Zn₄FeMn (space group P4/mmm)
functional: DFT-PBEsol
remark: without LO-TO splitting
ω_max(Γ): 253 cm^-1

GaScN₂ (space group P2/m), (100) biaxial strain, ε = +2.4%
functional: DFT-PBEsol
remark: without LO-TO splitting
ω_max(Γ): 680 cm^-1

AlMo (space group P4/mmm)
functional: AM05
remark: without LO-TO splitting
ω_max(Γ): 346 cm^-1

Sn₃HgPb₂Se₆ (space group C2/m), -3% axial strain in the [010] direction
functional: PET-MAD-S 1.6 (machine-learned potential)
remark: without LO-TO splitting
ω_max(Γ): 200 cm^-1

CsCa2TaO5 (space group Immm), on the lattice of RbCa2TaO5
functional: r2SCAN+D3(BJ)-ATM
remark: without LO-TO splitting
ω_max(Γ): 743 cm^-1

ScSi (space group Pnma)
functional: PET-OMAD-S (machine-learned potential)
remark: without LO-TO splitting
ω_max(Γ): 409 cm^-1

TiSi₃C₄ (space group Pmm2), (001) biaxial strain, ε = -0.5%
functional: DFT (r2SCAN)
remark: without LO-TO splitting
ω_max(Γ): 847 cm^-1

SrTiF6 (space group R-3m)
functional: SevenNet-0 (machine-learned potential)
remark: without LO-TO splitting
ω_max(Γ): 594 cm^-1

CsAsH₂ (space group Cm)
functional: DFT-PBEsol
remark: without LO-TO splitting
ω_max(Γ): 2064 cm^-1

B2NP (space group P-4m2), +0.8% biaxial strain in the (001) plane
functional: DFT-PBEsol
remark: without LO-TO splitting
ω_max(Γ): 901 cm^-1

BiAl₂SbTe₄ (space group P2/m), lattice parameters set to Al₂BiAsTe₄ values
functional: DFT-PBEsol
remark: without LO-TO splitting
ω_max(Γ): 243 cm^-1

Al₂Ag₂SeS₃ (space group C2)
functional: MACE-MPA-0 (machine-learned potential)
remark: without LO-TO splitting
ω_max(Γ): 406 cm^-1

Cd₂Zn₂SeTe₃ (space group C2)
functional: hybrid DFT (HSE06)
remark: without LO-TO splitting
ω_max(Γ): 193 cm^-1

PtSnZrS₆ (space group P3m1), shear strain of +0.75% between the [112̄0] and [11̄00] directions
functional: r2SCAN+D3(BJ)
remark: without LO-TO splitting
ω_max(Γ): 368 cm^-1

OsCs₂O₂Br₄ (space group C2/m)
functional: DFT (r2SCAN)
remark: without LO-TO splitting
ω_max(Γ): 954 cm^-1

MoTaW4 (space group Cmmm)
functional: EAM (force field)
remark: without LO-TO splitting
ω_max(Γ): 237 cm^-1

EuGe2-type barium silicide
functional: DFT (r2SCAN)
remark: without LO-TO splitting
ω_max(Γ): 402 cm^-1
experiment: BaSi2 (orthorhombic, Pnma): highest zone-centre phonon = 486 cm⁻¹ (film, Raman microscopy)

W₃Ta₂TiN₆ (space group P3m1)
functional: DFT-PBEsol
remark: without LO-TO splitting
ω_max(Γ): 623 cm^-1

In₅NAs₃Sb (space group R3m)
functional: DFT (r2SCAN)
remark: without LO-TO splitting
ω_max(Γ): 507 cm^-1

Sc3GaPb (space group Pm-3m)
functional: PET-OMAD-S (machine-learned potential)
remark: without LO-TO splitting
ω_max(Γ): 351 cm^-1

SnCaC₄N₄S₄ (space group C2), lattice parameters set to CaPbC₄N₄S₄ values
functional: hybrid DFT (HSE06)
remark: without LO-TO splitting
ω_max(Γ): 2196 cm^-1

Pb₂ZnCdSb₄ (space group I4̄)
functional: PET-OMAD-S (machine-learned potential)
remark: without LO-TO splitting
ω_max(Γ): 191 cm^-1

CuZn2As2O8 (space group P-1)
functional: MACE-MPA-0 (machine-learned potential)
remark: without LO-TO splitting
ω_max(Γ): 821 cm^-1

InNi₂Zn (space group Pmm2), lattice parameters set to ZnPt₂In values
functional: HSEsol
remark: without LO-TO splitting
ω_max(Γ): 165 cm^-1

As₄S₃O (space group P1), +3% (001) biaxial strain, out-of-plane dimension fixed
functional: r2SCAN+D3(BJ)
remark: without LO-TO splitting
ω_max(Γ): 508 cm^-1

W₃FeV₄ (space group Im3̄m), shear strain of +5.4% between the [110] and [001] directions
functional: PET-OMAD-S (machine-learned potential)
remark: without LO-TO splitting
ω_max(Γ): 317 cm^-1

Ag3NbS2Te2 (space group C2)
functional: DFT-PBEsol
remark: without LO-TO splitting
ω_max(Γ): 393 cm^-1

Co₃CdO₄ (space group R3̄m)
functional: DFT (r2SCAN)
remark: not the ground state; doubtful: the run may have ended in a false, metastable or unconverged electronic or spin state; without LO-TO splitting
ω_max(Γ): 478 cm^-1

HfAuAgLi₂S₄ (space group I222)
functional: DFT (r2SCAN)
remark: without LO-TO splitting
ω_max(Γ): 379 cm^-1

Ta₂P₃ (space group P6̄m2), lattice parameters set to Mo₂P₃ values
functional: PET-MAD-S 1.6 (machine-learned potential)
remark: without LO-TO splitting
ω_max(Γ): 637 cm^-1

Hg₅MgSe₄Te₂ (space group P3m1)
functional: PET-OMat-S (machine-learned potential)
remark: without LO-TO splitting
ω_max(Γ): 232 cm^-1

Zn₃CdSe₄ (space group P4̄m2), +1.5% (110) biaxial strain, out-of-plane dimension fixed
functional: CHGNet 0.3.0 (machine-learned potential)
remark: without LO-TO splitting
ω_max(Γ): 181 cm^-1